formula; measured; method; computed minimum direct band gap [eV]
α-Si3N4; optical gap 5.6 eV (powder, diffuse reflectance edge); HSE06@PBE; 6.165